DFT results

compound & space group & functional & static permittivity & experimental value \\
\hline
Sm3TaO7 & Ama2 & r²SCAN & 28.0 & - \\
Tl2ICl & Fm-3m & r²SCAN+rVV10 & 55.3 & - \\
wurtzite GaSb & P63mc & HSE06+D3 & 13.4 & GaSb (F-43m): static permittivity 15.69 (300 K, reflectance and oscillator fit) \\
sodium tetrafluoroaurate(III) (NaAuF4) & I4/mcm & r²SCAN & 4.9 & - \\
AgScS2 & C2 & r²SCAN & 19.0 & - \\
TaO2(ClO2) & P21 & r²SCAN+rVV10 & 16.6 & - \\
RhTeCl & C2/m & r²SCAN+D4 & 13.1 & - \\
B1 lead monosulfide & - & r²SCAN+rVV10 & 193.4 & static permittivity 170 (rock salt, low-frequency) \\
indium trifluoride (InF3) & R-3c & r²SCAN & 6.0 & - \\
zirconium(IV) fluoride (ZrF4) & C2/c & r²SCAN & 12.6 & - \\
rhombohedral perovskite cesium trichlorogermanate & - & r²SCAN+rVV10 & 11.0 & - \\
rhombohedral CsGeBr3 & R3m & r²SCAN+rVV10 & 14.5 & - \\
Ca3In2P4 & Pnnm & r²SCAN & 19.6 & - \\
ZrSnF6 & Fm-3m & r²SCAN & 15.0 & - \\
rocksalt lead monotelluride & - & r²SCAN+rVV10 & 275.1 & static permittivity 428 (298 K) \\
Bi2SeS2 & R-3m & r²SCAN+D4 & 59.7 & - \\
TlAgSe & Cmce & r²SCAN+rVV10 & 32.5 & - \\
thallium hexafluorogermanate (Tl2GeF6) & R3 & r²SCAN & 10.8 & - \\
RbSb3Se5 & Pnma & r²SCAN+rVV10 & 56.8 & - \\
ScAlSe3 & C2/m & r²SCAN & 14.2 & - \\
Cs2ZnF4 & Pnma & r²SCAN & 9.7 & - \\
LaGaSe2 & R-3m & r²SCAN & 34.7 & - \\
CsNa2PS4 & Pmn21 & r²SCAN+rVV10 & 8.2 & - \\
strontium diiodide (SrI2) & Fm-3m & r²SCAN+rVV10 & 8.6 & - \\
potassium strontium fluorocarbonate (KSr(CO3)F) & P-6m2 & r²SCAN & 11.1 & - \\
sodium bismuth double tungstate (NaBiW2O8) & I-4 & r²SCAN & 31.4 & Na0.5Bi0.5WO4 (tetragonal scheelite, I41/a): static permittivity 25.7 (ceramic, TE01delta dielectric resonator) \\
AgCuS & Cmcm & r²SCAN & 12.7 & - \\
Rb2ZrS4 & Pbca & r²SCAN+rVV10 & 9.4 & - \\
BiPO4 & P21/m & r²SCAN+D4 & 22.3 & - \\
RbGaO2 & Pbca & r²SCAN & 8.6 & - \\
gamma-copper monobromide & F-43m & r²SCAN+rVV10 & 7.0 & static permittivity 8 (ZnS type) \\
Rb5Na7Lu4F24 & P21 & r²SCAN & 9.1 & - \\